Simulation summary

Q: What does DFT-LDA give for CuInO2 [P3m1, #156] (-2.25% (0001) biaxial strain)?
A: The volume per atom is 13 Å³ per atom.
As measured, unstrained CuInO2 (R-3m) has a volume of 13.60 Å³/atom (diffraction).

Task: estimate the r²SCAN result for Cd4ZnHgTe6 [Pm, #6] (+0.75% uniaxial strain parallel to [010]).
Answer: reciprocal of the direction-averaged inverse hole effective mass 0.186 mₑ, strain energy 0.218 meV atom⁻¹ and uniaxial tensile stress (negative in compression) 0.322 GPa

Q: What does PET-OMat-S (machine-learned potential) give for CuSi2 [I4/mcm, #140]?
A: The stiffness matrix element C44 is 7.09 GPa.

Q: What does GGA-PBEsol give for Ta4AlTe4Se4 [F-43m]?
A: The heat of formation is -0.6 eV per atom.

Task: estimate the DFT-LDA result for Ti4S2Se3Te3 [P3m1] (on the lattice of Mo4S2Se3Te3).
Answer: density of electronic states g(E) within roughly 0.4 eV on either side of the Fermi level 0.770 states/eV per atom

Q: What does r²SCAN give for a 2D sheet of Al3TeSeS?
A: The average distance from each atom to its closest neighbor is 2.421 Å, the z_max − z_min of the atomic positions is 5.347 Å, the lattice constant a is 3.816 Å, the cell parameter along the b axis is 19.69 Å and the average distance from the Al site to its 4 nearest neighbors is 2.505 Å.

Task: estimate the GGA-PBE result for YLuGa2O6 [I-42m, #121] (remark: doubtful).
Answer: reciprocal of the direction-averaged inverse hole effective mass 1.862 mₑ

Task: estimate the GGA-PBE result for Sr2RuNbO6 [P4/mbm, #127].
Answer: net magnetic moment μ 0.1 Bohr magnetons per atom

Q: What does GW (G₀W₀@PBE) give for GaAlN2 [P3m1, #156]?
A: The calculated electronic band gap is 3.9 eV.

Task: estimate the PET-OMat-S (machine-learned potential) result for In5N2P3 [Cm, #8] (-3% (11-20) biaxial strain).
Answer: strain energy 17.55 meV atom⁻¹ and average in-plane stress (tensile positive) -4.334 GPa

Task: estimate the GGA-PBE result for Bi2ScFeO6 [R3, #146] (remark: doubtful).
Answer: effective mass of electrons 3.76 mₑ

Q: What does revPBE give for NaYGe2O6 [P4/mmm, #123] (P = 8 GPa)?
A: The calculated minimum direct energy gap is 2.341 eV.

Q: What does GGA-PBEsol give for Ir2Se3 [Pbcn] (+3% biaxial strain in the (001) plane, other dimensions held)?
A: The average in-plane stress (tensile positive) is 9.589 GPa.

Q: What does PBE0+D3(BJ) give for Mg3Cd2O5 [Immm] (+3% biaxial strain in the (001) plane)?
A: The calculated minimum direct energy gap is 4.053 eV.

Task: estimate the GGA-PBE result for TaVS5 [C2/m, #12].
Answer: heat of formation -0.6 eV per atom

Q: What does GGA-PBEsol give for SnGe2Si3N8 [Pm, #6] (+1.2% (001) biaxial strain) (remark: doubtful)?
A: The reciprocal of the direction-averaged inverse hole effective mass is 1.382 mₑ.

Task: estimate the GGA-PBEsol result for FePdNi [Imm2, #44] (-1% uniaxial strain parallel to [010]).
Answer: lattice constant a 2.637 Å, cell parameter along the b axis 3.466 Å, c-axis length 8.021 Å, mass density 10.01 g/cm3, average distance from each atom to its closest neighbor 2.520 Å and shortest center-to-vertex distance in the Fe coordination polyhedron 2.483 Å

Q: What does PET-OMat-S (machine-learned potential) give for FeNi5 [P-3m1, #164] (P = 6 GPa)?
A: The volume per atom is 10 Å³ per atom.

Q: What does GGA-PBEsol give for a 2D sheet of WMoS2Te2?
A: The lattice constant a is 3.316 Å, the cell parameter along the b axis is 5.745 Å, the average distance from each atom to its closest neighbor is 2.503 Å and the z_max − z_min of the atomic positions is 3.381 Å.

Task: estimate the GGA-PBEsol result for Cs3YBr6 [Fm-3m, #225] (P = 3 GPa) (remark: doubtful: the result may have an error that comes from the set-up or the analysis).
Answer: effective mass of electrons 0.61 mₑ

Q: What does GGA-PBE give for FeCoB2 [Pmn21] (+3.6% shear strain between [001] and [100])?
A: The density of electronic states g(E) within roughly 0.2 eV on either side of the Fermi level is 0.601 states/eV per atom, the spin polarisation of the electronic states near the Fermi level is -65.83 %, the maximum site-projected spin moment is 1.250 μ_B, the strain energy is 6.089 meV atom⁻¹ and the shear stress is 6.903 GPa.

Q: What does WC give for R8 Si [R-3] (remark: doubtful)?
A: The G_VRH is 62.27 GPa, the Hill-averaged Young's modulus is 150.7 GPa, the νH is 0.210, the HV (empirical estimate) is 9.403 GPa, the polycrystalline longitudinal sound velocity is 8.059 km/s and the transverse sound velocity vt of the polycrystalline aggregate is 4.882 km/s.
When Si (Fd-3m) is measured, the shear modulus is 68.9 GPa, the Young's modulus is 161 GPa (polycrystal), the Poisson's ratio is 0.22 (298 K), the microindentation hardness is 1150 kgf/mm² and the longitudinal speed of sound is 9.04 km/s. When Si (cubic, Fd-3m) is measured, the transverse speed of sound is 5.344 km/s (0 K).

Q: What does GGA-PBE give for Ga2CS [R3m, #160]?
A: The θD from elastic constants is 424.8 K.

Task: estimate the GGA-PBE result for PbSiGe6 [Amm2] (+1.6% uniaxial strain along [010]).
Answer: volume per atom 26 Å³ per atom